{"compound": "rhombohedral KZr3Te6", "space_group": "R-3, rhombohedral", "method": "r²SCAN", "volume per atom [Å³ per atom]": 38}
{"compound": "WBO4", "space_group": "I41/amd", "method": "r²SCAN", "volume per atom [Å³ per atom]": 9}
{"compound": "monoclinic SrTiF5", "space_group": "C2/c, monoclinic", "method": "r²SCAN", "volume per atom [Å³ per atom]": 17}
{"compound": "tetragonal Ti4N5", "space_group": "I4/m, tetragonal", "method": "GGA-PBE", "volume per atom [Å³ per atom]": 10}
{"compound": "lithium niobate-type MgGeO3", "method": "r²SCAN", "volume per atom [Å³ per atom]": 9, "experiment": "MgGeO3 (C2/c): volume 10.88 Å³/atom (293 K, diffraction)"}
{"compound": "monoclinic MoSeBr3", "space_group": "C2/m, monoclinic", "method": "r2SCAN+rVV10", "volume per atom [Å³ per atom]": 26}
{"compound": "Y2Mn3Ni", "space_group": "R-3m", "method": "r²SCAN", "volume per atom [Å³ per atom]": 19}
{"compound": "orthorhombic BaIn2Ge2", "space_group": "Pnma, orthorhombic", "method": "r²SCAN", "volume per atom [Å³ per atom]": 28}
{"compound": "tetragonal RbKSnI6", "space_group": "I-4, tetragonal", "method": "r2SCAN+rVV10", "volume per atom [Å³ per atom]": 41}
{"compound": "TiCl2F", "space_group": "P42/mmc", "method": "r2SCAN+U+rVV10", "volume per atom [Å³ per atom]": 20}
{"compound": "triclinic Mn2VOF5", "space_group": "P1, triclinic", "method": "r2SCAN+U", "volume per atom [Å³ per atom]": 12}
{"compound": "rhombohedral Rb3Ac2Ta3O12", "space_group": "R3m, rhombohedral", "method": "r²SCAN", "volume per atom [Å³ per atom]": 16}
{"compound": "hexagonal CsMo3Te3", "space_group": "P63/m, hexagonal", "method": "r2SCAN+rVV10", "volume per atom [Å³ per atom]": 29}
{"compound": "Zn2InCrTe4", "space_group": "P-3m1", "method": "r2SCAN+rVV10", "volume per atom [Å³ per atom]": 28}
{"compound": "KRh2O4", "space_group": "Pm", "method": "r²SCAN", "volume per atom [Å³ per atom]": 14}
{"compound": "rhombohedral ZnCN2", "space_group": "R-3m, rhombohedral", "method": "GGA-PBE", "volume per atom [Å³ per atom]": 11, "experiment": "ZnCN2 (I-42d): volume 13.16 Å³/atom (293 K, diffraction)"}
{"compound": "rhombohedral Li5Si2", "space_group": "R-3m, rhombohedral", "method": "GGA-PBE", "volume per atom [Å³ per atom]": 14}
{"compound": "Sr2NiH4", "space_group": "P213", "method": "r²SCAN", "volume per atom [Å³ per atom]": 15}
{"compound": "hexagonal AcHCl2", "space_group": "P63/mmc, hexagonal", "method": "HSE", "volume per atom [Å³ per atom]": 28}
{"compound": "trigonal Cr2WO6", "space_group": "P-31c, trigonal", "method": "GGA-PBE", "volume per atom [Å³ per atom]": 10, "experiment": "Cr2WO6 (P42/mnm): volume 10.28 Å³/atom (diffraction)"}
{"compound": "rhombohedral TmInO3", "space_group": "R32, rhombohedral", "method": "r²SCAN", "volume per atom [Å³ per atom]": 13}
{"compound": "D019 WCo3", "method": "r²SCAN", "volume per atom [Å³ per atom]": 12, "experiment": "volume 11.69 Å³/atom (diffraction)"}
{"compound": "wurtzite ZnO", "method": "HSE", "volume per atom [Å³ per atom]": 12, "experiment": "volume 11.90 Å³/atom (298 K, diffraction)"}
{"compound": "hexagonal Ba3TaSe5", "space_group": "P63/mcm, hexagonal", "method": "r²SCAN", "volume per atom [Å³ per atom]": 29}